## BN (Fmm2)
HLE17 results
calculated smallest direct gap: 5.289 eV
experiment: BN (hexagonal (layered), P63/mmc): smallest direct gap = 6.42 eV (film, 300 K, photocurrent excitation spectroscopy)

## Cs2SeCl4Br2 (I4/mmm), +3% biaxial strain in the (001) plane
TASK results
calculated smallest direct gap: 3.067 eV

## Cd4Zn2SeS3Te2 (C2)
revPBE0 results
calculated smallest direct gap: 2.154 eV

## SnZn4Se5 (I-4m2)
HSE results
calculated smallest direct gap: 1.700 eV

## GaIn4As3P2 (R3m), at 3 GPa
PBE0 results
calculated smallest direct gap: 1.334 eV

## Cu2InAlSe3S (P1)
r²SCAN results
calculated smallest direct gap: 0.802 eV

## RbPbSbCl6 (P312), at 1 GPa
MVS results
calculated smallest direct gap: 3.546 eV

## SiF4 (I-43m), at 6 GPa
LDA (VWN) results
calculated smallest direct gap: 8.618 eV

## ZnO (F-43m), -2.4% uniaxial strain along [110]
mBEEF results
calculated smallest direct gap: 1.268 eV
experiment: unstrained ZnO (zinc blende, F-43m): band gap = 3.27 eV

## Cd5SSe3Te (R3m)
B1WC results
calculated smallest direct gap: 0.765 eV

## BaPb3S4 (Cmmm)
HSE results
calculated smallest direct gap: 1.417 eV

## HgO (P3221), +1.6% uniaxial strain along [0001]
B3PW91 results
calculated smallest direct gap: 3.145 eV